Simulation summary

| Compound | Symmetry | System | experimental value | Functional | Remark | Result |
|---|---|---|---|---|---|---|
| ordered In0.5Ga0.5S0.5Se0.5 | R3m | atomically thin sheet, 2 monolayers | - | PBE+D3 | - | VBM depth below vacuum 5.76 eV |
| ZrNBr | R-3m | atomically thin sheet, 3 monolayers | - | PET-OMat-S+D3(BJ) (machine-learned potential) | - | cleaving energy 0.32 J/m² |
| ordered Cd0.8Hg0.2Te | I-4 | (100) surface plane, film 10.3 angstroms in thickness | - | DFT (PBEsol) | - | electron affinity χ 4.17 eV |
| TlCsClI | P4mm | - | - | r2SCAN meta-GGA | - | average electron effective mass 0.39 m₀ |
| Mg2Si2As3P | C2 | - | - | PET-OMat-S (machine-learned potential) | - | vt (polycrystal) 3.019 km s⁻¹; ΘD (elastic) 351.0 K |
| NbVO4 | I-4m2 | (100) surface plane, film 3.9 angstroms in thickness | - | DFT (PBEsol) | - | surface energy γ 0.64 J/m² |
| WSiC2 | R3m | - | - | DFT (PBEsol) | - | E_f 0.31 eV atom⁻¹ |
| tetragonal BiOBr | P4/nmm | - | BiOBr (layered BiOBr, P4/nmm): refractive index = 2.2 (nanostructure, at 1550 nm, in the basal plane, spectral ellipsometry) | PBE+D3(BJ) | - | direction-averaged optical dielectric constant 6.725; n_avg (long-wavelength limit, mean over directions) 2.593; Δn (ne − no) -0.381 |
| NbSe2 | P63/mmc | neutral Nb interstitial, 36-atom cell, Nb-rich | - | PBE+D3(BJ) | - | E_form -0.60 eV |
| AlLaO3 | I4/mcm | neutral interstitial oxygen, supercell size: 40 atoms, reference: pure elements | - | DFT (PBE) | - | E_form 2.39 eV |
| Sn4KP3O12 | R3c | - | volume = 16.74 Å³/atom (293 K, diffraction) | DFT (PBEsol) | - | mean atomic volume 15.4 Å3/atom |
| PdTiSi2 | P21/m | (010) surface plane, film 3.5 angstroms in thickness | - | DFT (PBEsol) | - | average nearest-neighbor distance 2.454 Å; slab thickness d between the centres of the outermost atoms 2.185 Å; shortest interatomic contact 2.318 Å |
| FeB-type TiSi | Pnma | - | - | DFT (PBEsol) | - | DOS near EF (about ±0.4 eV) 0.397 states/eV per atom |
| FeCo | R-3m | (11-20) surface plane, film 6.2 angstroms in thickness | - | DFT (PBEsol) | - | average nearest-neighbor distance 2.397 Å; slab thickness d between the centres of the outermost atoms 4.963 Å; shortest interatomic contact 2.333 Å |
| Pb2MoWO8 | I-4 | neutral Pb vacancy (site 1 of 2), 24-atom cell, from the pure elements | - | DFT (PBEsol) | - | E_form 5.20 eV |
| cubic CaF2 | - | oxygen substitutional on fluorine, 1 out of 16 | - | r2SCAN meta-GGA | doubtful: the cells may differ in a second way, such as a distortion that only some of them made, so their differences needn't come from the stated change | substitution energy E_sub 4.89 eV |